DFT results

Task: estimate the HSE06 hybrid DFT result for BiNbOs (F-43m, #216).
Answer: volume per atom 21 Å³/atom

Q: What does OFR2 give for Ag3InSnBi (R3)?
A: The volume per atom is 22 Å³/atom.

Q: What does r2SCAN meta-GGA give for Y3AlN (Pm-3m) (-0.8% biaxial strain in the (111) plane)?
A: The volume per atom is 21 Å³/atom.

Task: estimate the PET-OMat-S (machine-learned potential) result for pentacopper silicide (Cu5Si) (R32, #155).
Answer: volume per atom 12 Å³/atom

Task: estimate the PET-MAD-S 1.6 (machine-learned potential) result for Cu2IrTa (I4/mmm, #139).
Answer: volume per atom 14 Å³/atom

Q: What does HSE06 hybrid DFT give for CGaK (P6_3/mmc, #194)?
A: The volume per atom is 18 Å³/atom.

Q: What does AM05 give for Cl2CuLi4N (Immm, #71)?
A: The volume per atom is 16 Å³/atom.

Q: What does rMS-RPBEl give for strontium metatantalate (SrTa2O6) (P-31m, #162)?
A: The volume per atom is 15 Å³/atom.
Experiment gives SrTa2O6 (Pnma) a volume of 13.12 Å³/atom (diffraction).